Simulation summary

SrZnC2O6 [R-3], +1.5% biaxial strain in the (10-10) plane, other dimensions held | DFT-HSE06 | calculated smallest direct gap 6.612 eV | E$_{strained}$ − E$_{unstrained}$ 3.093 meV/atom | average in-plane stress (tensile positive) 2.712 GPa
AgScPbO4 [I-4], on the lattice of AgScGeO4 | MS1 | calculated smallest direct gap 0.596 eV
Al5PSb4 [I-4] | WC | calculated smallest direct gap 1.480 eV
Ge$_{3}$Si$_{2}$ [R$\bar{3}$m] | CAM-B3LYP | calculated smallest direct gap 3.914 eV
rutile MgF$_{2}$, Pnnm starting model | evGW0@r²SCAN | calculated smallest direct gap 12.38 eV [observed: band gap 12.4 eV (reflectance)]
PdMgF$_{6}$ [R$\bar{3}$] | DFT-HSE06 | calculated smallest direct gap 4.079 eV
Cu$_{2}$CaSiSe$_{4}$ [I$\bar{4}$2m] | DFT-HSE06 | calculated smallest direct gap 2.453 eV
CdZn$_{3}$Se$_{2}$STe [Cm] | DFT-HSE06 | calculated smallest direct gap 1.790 eV
RbNaSe [P4/nmm] | DFT-HSE06 | calculated smallest direct gap 2.974 eV
HfSn$_{2}$O$_{6}$ [R$\bar{3}$], P = 2 GPa | DD-r²SCANH | calculated smallest direct gap 5.291 eV
beta-Ga2O3 [C2/m], +2% uniaxial strain along [010], other dimensions held | evGW0@r²SCAN | calculated smallest direct gap 4.494 eV [observed: unstrained Ga2O3 (β, C2/m): smallest direct gap 4.9 eV (ARPES)]
Mg$_{2}$Cd$_{2}$ZnS$_{5}$ [Imm2] | optB86b-vdW | calculated smallest direct gap 1.942 eV
Li$_{2}$BaSe$_{2}$ [P$\bar{3}$m1], same cell size and shape as Li$_{2}$SrSe$_{2}$ | DFT-PBEsol | calculated smallest direct gap 2.650 eV
MgZrIrIn [F$\bar{4}$3m], uniaxially strained by +1.5% along [110] | DFT-HSE06 | calculated smallest direct gap 1.811 eV
MgAl2O4 spinel [Fd-3m] | DFT (LDA) | calculated smallest direct gap 5.497 eV
LuGaSe2 [R-3m] | WC | calculated smallest direct gap 1.123 eV
Sr$_{6}$SiGeO$_{2}$ [Imm2], P = 0.5 GPa | DFT (LDA) (remark: doubtful: the gap is so narrow that the bands may be crossed or inverted) | calculated smallest direct gap 0.035 eV
AlBAs2 [P-4m2], +1.5% biaxial strain in the (001) plane, other dimensions held | RS-DDH | calculated smallest direct gap 1.189 eV
CaF$_{2}$ [P4$_{2}$/mnm] | DFT-HSE06 | calculated smallest direct gap 8.977 eV [observed: CaF2 (Fm-3m): smallest direct gap 12.1 eV (far-UV reflectance)]
Cu3AsSe4 [I-42m] | DFT-HSE06 (remark: doubtful) | calculated smallest direct gap 0.402 eV [observed: band gap 0.88 eV (298 K)]
Sb2O3 [P21/c] | evGW0@r²SCAN | calculated smallest direct gap 3.708 eV [observed: Sb2O3 (orthorhombic, Pccn): optical gap 3.3 eV]
TiNBr [R$\bar{3}$m], uniaxially strained by -2% along [11$\bar{2}$0] | r²SCAN+D3(BJ) | calculated smallest direct gap 1.427 eV
Hf$_{3}$N$_{4}$ [C2/m], biaxially strained by -2.25% in the (001) plane, cell otherwise fixed | DFT-r2SCAN | calculated smallest direct gap 1.159 eV [observed: unstrained Hf3N4 (I-43d): band gap 1.8 eV (at an unstated temperature, by x-ray absorption and emission)]
BaPBiO$_{6}$ [P312] | r²SCAN0+SOC | calculated smallest direct gap 4.475 eV
Mg2GeO4 [Imma], on the lattice of Mg2ZrO4 | HISS+SOC | calculated smallest direct gap 4.997 eV [observed: Mg2GeO4 (spinel, Fd-3m): optical gap 5.1 eV (film, spectroscopic ellipsometry)]
SrMg$_{2}$P$_{2}$ [P$\bar{3}$m1], uniaxially strained by +0.8% along [0001] | DFT-r2SCAN | calculated smallest direct gap 2.603 eV
SrYScTe$_{4}$ [P2/m], (001) biaxial strain, ε = +1.6% | DFT-HSE06 | calculated smallest direct gap 1.376 eV | E$_{strained}$ − E$_{unstrained}$ 3.820 meV/atom | average in-plane stress (tensile positive) 1.044 GPa
CsNaS [P4/nmm] | PBE0 | calculated smallest direct gap 4.484 eV
KHF$_{2}$ [R$\bar{3}$m] | DFT-HSE06 | calculated smallest direct gap 8.668 eV
IrSnTe [P21/c], on the lattice of IrSnSe | DFT-PBEsol | calculated smallest direct gap 0.754 eV
Mg$_{2}$SnZnO$_{4}$ [Pmm2] | rVV10 | calculated smallest direct gap 1.846 eV
Ca$_{2}$GeTe$_{3}$ [P$\bar{3}$m1] | DD-r²SCANH | calculated smallest direct gap 2.273 eV